First-principles data

rhombohedral MnP2FeO6 (R3, #146) / GGA-PBE / largest atomic spin magnetic moment: 3.909 μ_B
rhombohedral Cu3Al3VO8 (R-3m, #166) / r²SCAN / largest atomic spin magnetic moment: 1.560 μ_B
trigonal Na11Ag3Mn2O9 (P3, #143) / r²SCAN / largest atomic spin magnetic moment: 4.360 μ_B
hexagonal cesium manganese iodide (P6_3/mmc, #194), +3.6% shear strain between [1-100] and [0001] / GGA-PBEsol / largest atomic spin magnetic moment: 4.318 μ_B; vs observed: unstrained CsMnI3 (P63/mmc): ordered moment = 3.7 μB (powder, for Mn, neutron diffraction)
trigonal Ti2S3Te (P3m1, #156), on the lattice of Mo2S3Te / rev-vdW-DF2 / largest atomic spin magnetic moment: 0.277 μ_B
tetragonal La4310 (I4/mmm, #139) / GGA-PBEsol (remark: doubtful) / largest atomic spin magnetic moment: 0.244 μ_B
Lu2Gd2C7 (P21/c) / PBE+U / largest atomic spin magnetic moment: 6.870 μ_B
trigonal EuCdZnP2 (P3m1, #156), +3% biaxial strain in the (11-20) plane / GGA-PBEsol / largest atomic spin magnetic moment: 6.569 μ_B / E_strained − E_unstrained: 13.90 meV/atom / half-trace of the in-plane stress tensor (compression negative): 3.585 GPa
Cr4GeS8 (F-43m), on the lattice of V4GeS8 / RPBE / largest atomic spin magnetic moment: 2.563 μ_B
tetragonal Cs3CoBr5 (I4/mcm, #140), +2% biaxial strain in the (001) plane / LDA / largest atomic spin magnetic moment: 2.393 μ_B / E_strained − E_unstrained: 1.740 meV/atom / half-trace of the in-plane stress tensor (compression negative): 0.397 GPa
cubic Pr2V2O7 (Fd-3m, #227) / SCAN / largest atomic spin magnetic moment: 1.840 μ_B
tetragonal Na4CuNiF8 (I4/mcm, #140) / r²SCAN / largest atomic spin magnetic moment: 1.770 μ_B
monoclinic CrMn2PO7 (Cm, #8) / r²SCAN / largest atomic spin magnetic moment: 4.250 μ_B
orthorhombic Sb2CoAlO6 (Pmm2, #25) / r²SCAN+rVV10 / largest atomic spin magnetic moment: 2.935 μ_B
Hg4InFeO7 (P63/mmc) / r²SCAN / largest atomic spin magnetic moment: 3.990 μ_B
rhombohedral Bi2FeAlO6 (R3, #146) / SCAN / largest atomic spin magnetic moment: 4.101 μ_B